First-principles data

## C8H6IN [P-1, triclinic]
rVV10 results
atomic volume: 12 Å³ per atom

## BaSrAg2AsSb [Imm2]
optPBE-vdW results
remark: doubtful: it includes the strain energy of another functional's geometry
ΔHf: -0.8 eV/atom

## MoVS3Se [Pm], on the lattice of HfVS3Se
hybrid DFT (HSE06) results
electronic density of states near the Fermi level (within about 0.2 eV): 0.317 states/eV per atom

## NbPt3 [Pm-3m, cubic], uniaxially strained by +1.5% along [001]
DFT (PBEsol) results
atomic volume: 15 Å³ per atom
expt.: unstrained NbPt3 (P21/m): volume 15.35 Å³/atom (diffraction)

## Ge4SiC5 [R3m], at 2 GPa
r2SCAN+rVV10 results
electronic density of states near the Fermi level (within about 0.2 eV): 0.150 states/eV per atom

## NbNi2Al8 [Immm, orthorhombic]
optB88-vdW results
remark: doubtful: the average over energy may be far from the value at the Fermi level itself, and can even change the other way
electronic density of states near the Fermi level (within about 0.4 eV): 0.317 states/eV per atom

## Mg5NiIn [P4/mmm, tetragonal], +1.5% biaxial strain parallel to (001)
DFT (PBEsol) results
atomic volume: 20 Å³ per atom

## NbMo2Ge2Si4 [Fmm2, orthorhombic]
DFT (PBEsol) results
electronic density of states near the Fermi level (within about 0.2 eV): 0.315 states/eV per atom
G_VRH: 150.6 GPa
Young's modulus (Voigt–Reuss–Hill average): 358.7 GPa
VRH Poisson's ratio: 0.191
speed of sound (longitudinal, polycrystalline): 7.473 km s⁻¹
polycrystalline transverse sound velocity: 4.618 km s⁻¹

## W2CoNiAl4 [P4mm, tetragonal]
LAK results
electronic density of states near the Fermi level (within about 0.2 eV): 0.453 states/eV per atom

## MgAu5Hg2 [I4/mmm, tetragonal]
PET-MAD-S 1.6 (machine-learned potential) results
lowest zone-center optical phonon frequency (negative if imaginary): 27.21 1/cm

## Cd3Mg5S4Se4 [P3m1, trigonal]
DFT (r2SCAN) results
atomic volume: 25 Å³ per atom

## SnPtO4 [Cmmm, orthorhombic], +1.5% biaxial strain parallel to (100)
DFT (r2SCAN) results
unit-cell parameter a: 6.507 Å
lattice parameter b: 6.698 Å
c lattice constant: 3.246 Å
volumetric mass density: 8.868 g/cc
mean distance to the closest neighbouring atom: 2.019 Å
min. Pt–1NN distance: 1.992 Å

## Mo2CrSi6 [C222, orthorhombic]
DFT (PBEsol) results
remark: doubtful: the gap is so narrow that the bands may be crossed or inverted
calculated lowest direct bandgap: 0.315 eV

## CrZr2NbN4 [I-4m2], spins ferromagnetic
DFT (PBEsol) results
electronic density of states near the Fermi level (within about 0.4 eV): 0.427 states/eV per atom
spin polarization P close to the Fermi level: 17.92 %
highest spin moment of any atom: 2.663 μB

## W2MoCo2Ni7 [C2/m, monoclinic], -1.5% biaxial strain parallel to (010)
EAM (force field) results
E_strained − E_unstrained: 5.916 meV per atom
⟨σ∥⟩ (tension positive): -5.352 GPa

## Sn3Br4I2 [P-3m1], +2% biaxial strain in the (0001) plane
MGGAC results
calculated band gap Eg: 2.3 eV

## HgGa2S2Se2 [P1]
PBEsol+D3 results
remark: doubtful: it includes the strain energy of another functional's geometry
ΔHf: -0.6 eV/atom

## ScTiTaO6 [P-31c]
DFT (r2SCAN) results
ΔHf: -3.4 eV/atom

## Fe5CoRh2 [I4/mmm], -0.75% biaxial strain in the (001) plane
rMS-RPBEl results
magnetic moment: 2.3 μB per atom

## Au4CuAg4 [I-42m]
DFT (r2SCAN) results
ΔHf: 0.1 eV/atom

## Mg3Zn3S5Se [P1], +1.2% uniaxial strain along [100]
DFT (r2SCAN) results
atomic volume: 22 Å³ per atom

## Hg3Zn2S5 [I-4m2, tetragonal]
MS-PBEl results
CBM effective mass: 0.07 mₑ

## rock salt ZrN [Fm-3m, cubic]
DFT (PBEsol) results
electronic density of states near the Fermi level (within about 0.4 eV): 0.316 states/eV per atom
G_VRH: 164.1 GPa
Young's modulus (Voigt–Reuss–Hill average): 409.4 GPa
VRH Poisson's ratio: 0.247
speed of sound (longitudinal, polycrystalline): 8.130 km s⁻¹
polycrystalline transverse sound velocity: 4.710 km s⁻¹
expt.: shear modulus 160 GPa, Young's modulus 510 GPa (fcc), Poisson's ratio 0.25

## NiTeMoO6 [P2_12_12, orthorhombic]
r2SCAN+rVV10 results
remark: not the ground state
volumetric mass density: 5.473 g/cc
mean distance to the closest neighbouring atom: 1.844 Å
unit-cell parameter a: 4.965 Å
lattice parameter b: 5.277 Å
c lattice constant: 8.760 Å
⟨d⟩ from the Ni site to its 6 NNs: 2.083 Å